First-principles data

Compound & Space group & Case & Theory & Result & experimental value \\
\hline
Ga2N & P2221 & - & r²SCAN & volume 14.1 Å³/atom & - \\
Fe2NbSb & P3m1 & - & r²SCAN+rVV10 & density 8.68 g/cm³; energy above competing phases 70 meV/atom; cohesive energy 4.99 eV/atom; states at Fermi level 0.27 per eV per atom & - \\
orthorhombic CrSi$_{3}$ & Fddd, orthorhombic & - & r²SCAN & density 4.35 g/cm³; energy above competing phases 100 meV/atom; cohesive energy 4.47 eV/atom & - \\
monoclinic MgS$_{4}$Sc$_{2}$ & C2/m, monoclinic & - & r²SCAN & volume 20.5 Å³/atom & MgS4Sc2 (Fd-3m): volume 21.43 Å³/atom (diffraction) \\
monoclinic GeN$_{3}$PSr & C2, monoclinic & - & r²SCAN & density 4.78 g/cm³; energy above competing phases 115 meV/atom; cohesive energy 4.67 eV/atom & - \\
cubic ordered Hf$_{0.5}$Ti$_{0.5}$ & Pm$\bar{3}$m, cubic & - & GGA-PBEsol & density 9.85 g/cm³; energy above competing phases 138 meV/atom; states at Fermi level 1.94 per eV per atom & - \\
triclinic O$_{13}$W$_{3}$Zn$_{7}$ & P1, triclinic & no spin & r²SCAN & density 7.25 g/cm³; cohesive energy 4.80 eV/atom & - \\
orthorhombic AlO$_{4}$V & Cmcm, orthorhombic & - & DD-r²SCANH & calculated band gap 5.89 eV & - \\